Computed values

Q: What does DFT (LDA) give for trigonal Se2Si [P-3m1, #164] (+2.25% biaxial strain in the (0001) plane, other dimensions held)?
A: The calculated smallest direct gap is 1.054 eV.

Task: estimate the SevenNet-l3i5 (machine-learned potential) result for rhombohedral Ga5Ni2RhRu2 [R-3m, #166].
Answer: formation energy -0.45 eV/atom

Task: estimate the DFT (LDA) result for V2Pt2Se5Te3 [P3m1] (spins ferromagnetic) (remark: doubtful: it includes the strain energy of another functional's geometry).
Answer: formation energy -0.39 eV/atom

Task: estimate the HSE12s result for trigonal GeSeSn2Te2 [P3m1, #156] (-2% biaxial strain in the (0001) plane).
Answer: calculated band gap 0.22 eV

Q: What does PET-OMat-S (machine-learned potential) give for tetragonal AuCu2In8Pd [I4/mmm, #139]?
A: The volume is 22.7 Å³/atom.

In the lab, CO2 (Pa-3) shows a volume of 14.82 Å³/atom (150 K, diffraction).
Q: What does SevenNet-l3i5+D3(BJ) (machine-learned potential) give for tetragonal CO2 [P42/mnm, #136]?
A: The volume is 14.3 Å³/atom.

Task: estimate the DFT-r2SCAN result for Pt4GeTe5 [R-3m] (+2.4% biaxial strain in the (11-20) plane, other dimensions held).
Answer: density of states within about 0.2 eV of the Fermi level 0.484 states/eV per atom, energy relative to the unstrained cell 17.52 meV/atom and mean in-plane stress, positive in tension 4.931 GPa

Task: estimate the DFT-r2SCAN result for tetragonal AgCo5Cu [I4mm, #107].
Answer: net magnetic moment 1.29 μB/atom

Task: estimate the DFT-HSE06 result for Hf3CrN4 [R-3m].
Answer: calculated band gap 0.00 eV

Q: What does DFT-PBEsol give for Zr2CrMnCo2 [Cmcm] (remark: doubtful)?
A: The density of states within about 0.4 eV of the Fermi level is 1.200 states/eV per atom, the spin polarisation near the Fermi level is -6.34 %, the shear modulus (Hill average) is 72.50 GPa, the Young's modulus (Hill average) is 191.8 GPa, the largest spin moment on one atom is 1.528 μB and the Poisson's ratio (Hill average) is 0.323.

Task: estimate the Stillinger-Weber (force field) result for monoclinic Cd3Hg3SSe5 [Cm, #8].
Answer: lowest optical phonon at the zone centre (negative if imaginary) 43.97 cm⁻¹

Q: What does DFT (LDA) give for CsVCl3 [P63/mmc] (remark: doubtful: it includes the strain energy of another functional's geometry)?
A: The formation energy is -1.72 eV/atom.

Q: What does DFT-HSE06 give for tetragonal AgBrSrTe [P4/nmm, #129] (on the lattice of SrAgTeCl)?
A: The calculated band gap is 2.32 eV.

Task: estimate the DFT-r2SCAN result for tetragonal HgPbSe2 [P4/mmm, #123].
Answer: density of states within about 0.2 eV of the Fermi level 0.279 states/eV per atom

Q: What does r²SCAN+rVV10 give for CdMg4Se3Te2 [Cm]?
A: The volume is 29.1 Å³/atom.

Q: What does DFT-HSE06 give for tetragonal CoSi2Ta2 [P4/mbm, #127] (remark: doubtful: it includes the strain energy of another functional's geometry)?
A: The formation energy is -0.43 eV/atom.

Q: What does M06-SX give for Mg2V2O7 [P-1] (-1.5% biaxial strain in the (001) plane)?
A: The calculated smallest direct gap is 5.370 eV.

Task: estimate the HSE06+D3(BJ) result for monoclinic C6H7NO3 [P21/m, #11].
Answer: mean electron effective mass 2.58 m_e

Experiment gives Nb2O7Sr2 (Cmc21) a band gap of 4.1 eV ((110) layered perovskite).
Task: estimate the DFT-r2SCAN result for orthorhombic Nb2O7Sr2 [Cmc21, #36].
Answer: calculated smallest direct gap 3.334 eV

Task: estimate the PET-OMat-S (machine-learned potential) result for orthorhombic Ba6CdIn3Zn2 [Immm, #71].
Answer: bulk modulus 23 GPa

Q: What does DFT-PBEsol give for rhombohedral CaIn2 [R-3m, #166]?
A: The volume is 28.1 Å³/atom.

Task: estimate the AM05 result for tetragonal As4BiLa5 [I4/mmm, #139] (-1% uniaxial strain along [110]).
Answer: calculated band gap 0.00 eV

As measured, CuNi2Sn (Fm-3m) has a volume of 13.05 Å³/atom (diffraction).
Task: estimate the DFT-PBEsol result for cubic CuNi2Sn [F-43m, #216].
Answer: volume 12.9 Å³/atom

In experiments on C26H8F4N4S2 (P21/c) at ambient pressure, the volume is 12.05 Å³/atom (298 K, diffraction).
Task: estimate the rVV10 result for C26H8F4N4S2 [P21/c] (at 1 GPa) (remark: doubtful: the cell isn't fully relaxed).
Answer: volume 10.8 Å³/atom

Task: estimate the DFT-PBEsol result for KAg2PCl6 [R3] (+3% biaxial strain in the (0001) plane).
Answer: energy relative to the unstrained cell 2.602 meV/atom and mean in-plane stress, positive in tension 0.471 GPa

Task: estimate the DFT-r2SCAN result for rhombohedral Al2Ga5P5Sb2 [R3m, #160].
Answer: density 4.192 g/cm³, mean distance to the nearest neighbour 2.398 Å, lattice constant a 3.997 Å, lattice constant c 68.81 Å and mean distance from the P site to its 4 nearest neighbours 2.407 Å

Task: estimate the RPA@r²SCAN result for rhombohedral NaSSeY [R3m, #160] (remark: doubtful: it includes the strain energy of another functional's geometry).
Answer: formation energy -2.11 eV/atom

Task: estimate the DFT-r2SCAN result for tetragonal GeHfTa [P4/nmm, #129] (at 2.5 GPa).
Answer: volume 17.9 Å³/atom

Q: What does DFT-PBEsol give for trigonal CGe3Si8 [P3m1, #156]?
A: The calculated band gap is 0.00 eV.

Q: What does PET-OMat-S (machine-learned potential) give for tetragonal Co4In3Zn [P4/mmm, #123]?
A: The shear modulus (Hill average) is 56.10 GPa, the Young's modulus (Hill average) is 147.3 GPa, the elastic constant C11 is 170.9 GPa, the elastic constant C12 is 111.1 GPa, the elastic constant C13 is 109.4 GPa and the elastic constant C33 is 176.2 GPa.

Task: estimate the vdW-DF-C09 result for monoclinic BrCCa2INP [Pm, #6] (remark: doubtful).
Answer: hole mass (harmonic mean over directions) 1.594 m_e

Task: estimate the DFT-PBEsol result for tetragonal HfNbSe8Zr2 [I4/mmm, #139].
Answer: formation energy -0.84 eV/atom